Simulation summary

| formula | space group | system | theory | remark | result | experiment |
|---|---|---|---|---|---|---|
| 3C-germanium carbide | - | (110) biaxial strain, ε = -2.25% | GFN1-xTB (tight binding) | - | reciprocal of the direction-averaged inverse hole effective mass 0.479 m_0; E(ε) − E(0) 14.55 meV per atom; half-trace of the in-plane stress tensor (compression negative) -8.580 GPa | - |
| TaMoW2 | No. 10 | - | DFT (PBEsol) | - | ΔHf -0.09 eV/atom | - |
| Sc2Ta2Al3 | No. 191 | (0001) biaxial strain, ε = -0.5% | DFT-LDA | - | density of electronic states g(E) within roughly 0.2 eV on either side of the Fermi level 0.591 states/eV per atom | - |
| Co3Cu2 | No. 71 | +1.6% axial strain along [100] at fixed cross-section | MACE-MPA-0 (machine-learned potential) | - | E(ε) − E(0) 2.444 meV per atom; longitudinal stress in uniaxial tension (+) or compression (−) 4.197 GPa | - |
| Cd2HfSnO6 | I4/m | - | SevenNet-0 (machine-learned potential) | - | cell volume per atom 12.9 Å³/atom | - |
| LiLaVAs2 | No. 47 | (100) biaxial strain, ε = +1.2% | DFT (PBEsol) | doubtful | E(ε) − E(0) 1.882 meV per atom | - |
| Bi2Te2Se | - | 2D form, biaxial strain ε∥ = -0.75% | PET-MAD-S 1.6 (machine-learned potential) | - | E(ε) − E(0) 0.769 meV per atom; mean in-plane stress (σxx + σyy)/2 (negative in compression) -0.521 N/m | - |
| AlTaO4 | Cmc21 | +1.5% uniaxial strain along [001] | PBEsol0 | - | computed energy band gap 5.73 eV | - |
| InAl3AsSb3 | No. 8 | - | r2SCAN meta-GGA | - | cell volume per atom 29.0 Å³/atom | - |
| Cd3ZnSe2Te2 | Cm | -3% uniaxial strain along [001] | r2SCAN meta-GGA | - | effective mass of electrons 0.10 m_0 | - |
| GeBi2Se2Te2 | I-4m2 | - | PET-OMAD-S (machine-learned potential) | - | cell volume per atom 30.2 Å³/atom | - |
| MnP-type chromium(III) phosphide | No. 62 | (001) in-plane biaxial strain of +1.5%, no out-of-plane cell relaxation | PET-OMat-S (machine-learned potential) | - | E(ε) − E(0) 6.287 meV per atom; half-trace of the in-plane stress tensor (compression negative) 5.202 GPa | - |
| LiNO3 | R-3c | - | HSE06@PBE | - | computed energy band gap 5.23 eV | - |
| Au2CuInSn | P3m1 | -1.5% biaxial strain in the (11-20) plane | CHGNet 0.3.0 (machine-learned potential) | - | E(ε) − E(0) -17.98 meV per atom; half-trace of the in-plane stress tensor (compression negative) -0.335 GPa | - |
| Hf5As5O2 | C2/m | - | DFT-LDA | - | density of electronic states g(E) within roughly 0.4 eV on either side of the Fermi level 0.438 states/eV per atom | - |
| L10 FeNi | No. 123 | (001) biaxial strain, ε = +2% | PET-OMat-S (machine-learned potential) | without LO-TO splitting | top zone-centre optical mode 277 1/cm | - |
| MoPtSe4 | No. 12 | - | r2SCAN+rVV10 | - | ΔHf -0.33 eV/atom | - |
| BeSO4 (anhydrous beryllium sulfate) | No. 82 | under 6 GPa pressure | DFT (PBE) | - | cell length a 4.276 angstrom; length of lattice vector c 6.945 angstrom; calculated density 2.748 g/cm³; average nearest-neighbour interatomic distance 1.501 angstrom; shortest S nearest-neighbour distance 1.479 angstrom; first-shell S bond distance (max.) 1.479 angstrom | BeSO4 (I-4) at ambient pressure: a = 4.49, c = 6.9 Å (diffraction); BeSO4 (tetragonal, I-4) at ambient pressure: density 2.443 g/cm³ (298 K) |
| FeTaO2Se2 | P2/m | -0.75% uniaxial strain along [001] | AM05 | - | magnetization M 0.00 μB per atom | - |
| Zr2TiN3 | No. 10 | - | PW91 | - | cell volume per atom 11.5 Å³/atom | - |
| 3C-SiC | F-43m | - | PBE+D3 | - | ΔHf -0.27 eV/atom | formation enthalpy -65.3 kJ/mol, or -0.338 eV/atom (cubic, beta, 298.15 K) |
| ilmenite-type zinc metagermanate | No. 148 | - | DFT (PBEsol) | - | elastic constant C33 262.4 GPa; elastic constant C44 25.80 GPa | - |
| TiCoCuAl | No. 99 | - | MACE-MPA-0 (machine-learned potential) | doubtful: it relaxed to a cell whose proportions differ from the given one's by over 8% | cell volume per atom 13.1 Å³/atom | - |
| GaCl3 (gallium chloride) | - | 2D form, lattice fixed to that of ScCl3 | DFT (PBEsol) | - | E_vac − E_VBM 8.11 eV | - |
| CuCl | Fm-3m | - | GFN1-xTB (tight binding) | - | energy difference ΔE with respect to the wurtzite phase 45.43 meV per atom | - |
| Li3SbO4 (lithium orthoantimonate) | No. 31 | - | RPBE | - | computed minimum direct energy gap 2.738 eV | - |
| beta-YPS | - | - | PET-OMat-S+D3(BJ) (machine-learned potential) | - | minimum optical phonon frequency ω_min at the Γ point (imaginary modes negative) 110.0 1/cm | - |
| Pt4Ni4Ge3Si5 | No. 6 | +3.6% axial strain in the [010] direction | DFT (PBEsol) | - | density of electronic states g(E) within roughly 0.4 eV on either side of the Fermi level 0.285 states/eV per atom; E(ε) − E(0) 6.043 meV per atom; longitudinal stress in uniaxial tension (+) or compression (−) 4.038 GPa | - |
| TiSiC2 | No. 156 | (0001) in-plane biaxial strain of +2%, no out-of-plane cell relaxation | DFT-LDA | - | minimum optical phonon frequency ω_min at the Γ point (imaginary modes negative) 73.07 1/cm | - |
| W4MoN5 | P-6m2 | - | DFT (PBEsol) | - | density of electronic states g(E) within roughly 0.2 eV on either side of the Fermi level 0.518 states/eV per atom | - |
| RuCoSi4 | No. 166 | under 2 GPa pressure | DFT (PBE) | - | cell volume per atom 13.8 Å³/atom | - |
| CoNiSn2 | Pmm2 | - | DFT-LDA | - | magnetization M 0.07 μB per atom | - |